DFT results

Compound & Space group & Case & measured & Method & Remark & Result \\
\hline
ordered Mg$_{0.25}$Zn$_{0.75}$Se & Pm & - & - & hybrid DFT (HSE06) & - & calculated direct gap E$_{g}$,dir 2.574 eV; hole effective mass (harmonic mean over directions) 0.364 m₀; Hill shear modulus 24.47 GPa; modulus of elasticity (Hill average) 64.37 GPa; Voigt-Reuss-Hill Poisson ratio ν$_{VRH}$ 0.315; polycrystalline longitudinal sound velocity 4.420 km/s \\
MgIn$_{2}$SnAs$_{4}$ & I-42m & +1.5% (001) biaxial strain, out-of-plane dimension fixed & - & hybrid DFT (HSE06) & - & calculated direct gap E$_{g}$,dir 0.641 eV; strain energy 4.701 meV atom⁻¹; direction-averaged in-plane stress σ$_{ip}$ (positive for tension) 1.732 GPa \\
Cs$_{2}$CaMgBi$_{2}$ & P-4m2 & - & - & mTASK & - & calculated direct gap E$_{g}$,dir 2.728 eV \\
Be$_{2}$Hg$_{4}$TeSe$_{5}$ & Cm & (001)-plane biaxial strain: -4.5% & - & PBE0 & - & calculated direct gap E$_{g}$,dir 1.621 eV \\
PbZnSeTe & R3m & - & - & hybrid DFT (HSE06) & - & calculated direct gap E$_{g}$,dir 1.665 eV; hole effective mass (harmonic mean over directions) 0.372 m₀ \\
Li3SeO4F & P-43m & - & - & B3PW91 & - & calculated direct gap E$_{g}$,dir 6.919 eV \\
arsenopyrite-type FeSbS & - & - & - & WC & - & calculated direct gap E$_{g}$,dir 0.665 eV \\
Ga3Al3Sb4As2 & P3m1 & - & - & HSE12 & - & calculated direct gap E$_{g}$,dir 1.178 eV \\
Ag2ZnSnSe3S & Cm & - & - & hybrid DFT (HSE06) & - & calculated direct gap E$_{g}$,dir 0.812 eV; hole effective mass (harmonic mean over directions) 0.276 m₀ \\
bcc sulfur hexafluoride & Im-3m & - & - & HISS & - & calculated direct gap E$_{g}$,dir 10.76 eV \\
MgTl$_{2}$S$_{4}$ & R-3m & - & - & SOGGA11-X & - & calculated direct gap E$_{g}$,dir 3.150 eV \\
indium monosulfide & Pnnm & (010)-plane biaxial strain: -1.5% & unstrained InS (orthorhombic, Pnnm): smallest direct gap 2.58 eV (single crystal, 10 K, optical absorption) & hybrid DFT (HSE06) & doubtful: the result may owe much to the strain of another method's geometry & calculated direct gap E$_{g}$,dir 2.488 eV \\
BaMgPF & P4/nmm & - & - & hybrid DFT (HSE06) & - & calculated direct gap E$_{g}$,dir 2.469 eV \\
K2NiF4-type dicalcium silicate & - & +2% (100) biaxial strain, out-of-plane dimension fixed & - & DFT-PBEsol & - & calculated direct gap E$_{g}$,dir 5.012 eV \\
full-Heusler TaFe2Al & Fm-3m & +0.8% biaxial strain in the (110) plane & - & hybrid DFT (HSE06) & - & calculated direct gap E$_{g}$,dir 1.686 eV \\
Sr$_{3}$Ag$_{2}$Mg$_{2}$P$_{4}$ & P-3m1 & - & - & hybrid DFT (HSE06) & - & calculated direct gap E$_{g}$,dir 1.286 eV; Hill shear modulus 40.80 GPa; modulus of elasticity (Hill average) 99.48 GPa; elastic modulus C$_{11}$ 129.2 GPa; elastic modulus C$_{12}$ 41.53 GPa; elastic modulus C$_{13}$ 27.59 GPa \\
HgBe$_{3}$S$_{2}$Se$_{2}$ & Pmm2 & (001)-plane biaxial strain: -0.8% & - & evGW0@r2SCAN & - & calculated direct gap E$_{g}$,dir 2.792 eV \\
Mg$_{2}$Ga$_{3}$AlO$_{8}$ & R3m & - & - & r2SCAN+rVV10 & - & calculated direct gap E$_{g}$,dir 3.957 eV \\
AlB$_{3}$P$_{3}$As & Pm & - & - & hybrid DFT (HSE06) & - & calculated direct gap E$_{g}$,dir 1.276 eV \\
GaB$_{2}$N$_{2}$P & I-4m2 & +2.4% (001) biaxial strain, out-of-plane dimension fixed & - & HSE06@PBE & - & calculated direct gap E$_{g}$,dir 1.928 eV \\
Cs$_{4}$Cu$_{4}$Te$_{3}$Se & Cm & ε = -4.5% along [100], all other strain components zero & - & GW (G0W0@PBEsol) & - & calculated direct gap E$_{g}$,dir 2.387 eV \\
copper(III) oxide & Fdd2 & keeping the Ag$_{2}$O$_{3}$ lattice & - & hybrid DFT (HSE06) & - & calculated direct gap E$_{g}$,dir 1.240 eV \\
B$_{2}$NP & P-4m2 & (001)-plane biaxial strain: +1% & - & hybrid DFT (HSE06) & - & calculated direct gap E$_{g}$,dir 1.468 eV \\
beta-CsSiH$_{3}$ & - & - & - & WC & - & calculated direct gap E$_{g}$,dir 1.983 eV \\